DFT results

Compound  Space group  System  Functional  Remark  Result  experiment
WMoS2Te2  P-6m2  -  r2SCAN+rVV10  -  bulk modulus 47 GPa  -
hexagonal MoSe$_8$W$_3$  P$\bar{6}$m2  under uniaxial strain of +3% in the [11$\bar{2}$0] direction, other dimensions fixed  GFN1-xTB (tight binding)  -  mean electron mass 0.99 m_e  -
tetragonal IrKLaO$_4$  I4mm  +1.5% (110) biaxial strain  SevenNet-l3i5 (machine-learned potential)  -  volume 14.5 Å³/atom  -
tetragonal PbTiO3  P4mm  +1% biaxial strain in the (001) plane  PET-OMat-S (machine-learned potential)  doubtful: it relaxed to a cell whose proportions differ from the given one's by over 8%  energy relative to the unstrained cell 1.405 meV/atom; mean in-plane stress, positive in tension 1.637 GPa  -
tetragonal Cr$_2$O$_4$Zn  I4$_1$/amd  +2.25% (001) biaxial strain  PET-OMat-S (machine-learned potential)  doubtful  energy relative to the unstrained cell 8.339 meV/atom; mean in-plane stress, positive in tension 5.174 GPa  -
TiRuO3  R3c  -  PBE  -  mean electron mass 0.97 m_e  -
Cd2Zn3S3Te2  R3m  -  PBEsol  -  calculated band gap 0.00 eV  -
trigonal BiGaSe$_2$Te  P3m1  -  r2SCAN+D3(BJ)  -  energy of formation -0.34 eV/atom  -
orthorhombic Co$_5$Fe$_7$Ni$_2$  Cmmm  -  PBE  -  net moment 2.11 μB/atom  -
matlockite (ClFPb)  -  external pressure of 2 GPa  PET-OMat-S (machine-learned potential)  -  volume 20.3 Å³/atom  ClFPb (P4/nmm) at ambient pressure: volume = 20.40 Å³/atom (diffraction)
tetragonal Bi$_2$O$_2$Se  I4/mmm  -  PBEsol  -  calculated smallest direct gap 1.441 eV  -
Mg3CdZn2O6  P3m1  at 5 GPa  PBE+D3(BJ)  -  calculated band gap 1.69 eV  -
cubic AlBa$_2$O$_6$Ta  Fm$\bar{3}$m  -  PBE  -  volume 13.1 Å³/atom  -
cubic AlLa$_3$  Pm$\bar{3}$m  -  PBEsol  -  density 6.334 g/cm³; mean distance to the nearest neighbour 3.452 Å; lattice constant a 4.882 Å; mean distance from the Al site to its 12 nearest neighbours 3.452 Å  density = 5.576 g/cm³ (cubic, X-ray density), a = 5.093 Å (Cu3Au type)
monoclinic GeSi$_7$TaW$_3$  Cm  uniaxial strain ε = +4.5% along [010]  PBE  -  energy relative to the unstrained cell 22.33 meV/atom; uniaxial stress, positive in tension 11.65 GPa  -
HfSnSi2O8  I-4m2  -  r2SCAN  -  calculated band gap 3.31 eV  -
CdZnSSe  P3m1  at 4 GPa  PBE0  -  calculated band gap 2.49 eV  Cd0.5Zn0.5S0.5Se0.5 (wurtzite, P63mc): band gap = 2.43 eV (film, 300 K, optical transmission)
tetragonal Pb$_4$Se$_5$Sn  I4/mmm  -  PBEsol  -  volume 28.0 Å³/atom  -
orthorhombic GeMg$_2$O$_6$Zr  Pmm2  -  HSEsol  -  calculated smallest direct gap 4.320 eV  -
rhombohedral BInNSb  R3m  -  SevenNet-0 (machine-learned potential)  doubtful: it relaxed to a cell whose proportions differ from the given one's by over 8%  energy of formation 0.04 eV/atom  -
orthorhombic AgCdCu  Imma  -  PET-MAD-S 1.6 (machine-learned potential)  -  shear modulus (Hill average) 28.85 GPa; Young's modulus (Hill average) 78.08 GPa  -
orthorhombic O$_{12}$ReTeW$_2$  Pmmm  -  PET-OMAD-S (machine-learned potential)  -  lowest optical phonon at the zone centre (negative if imaginary) -210.8 cm⁻¹  -
hexagonal C$_{12}$LiZn  P6/mmm  (11$\bar{2}$0) plane strained biaxially by +1.6%, remaining dimensions unchanged  MACE-MPA-0 (machine-learned potential)  doubtful: it relaxed to a cell whose proportions differ from the given one's by over 8%  energy relative to the unstrained cell 6.692 meV/atom; mean in-plane stress, positive in tension 5.467 GPa  -
body-centered tetragonal OZn  -  -0.5% (001) biaxial strain  PBE  -  energy relative to the unstrained cell 0.347 meV/atom; mean in-plane stress, positive in tension -0.662 GPa  -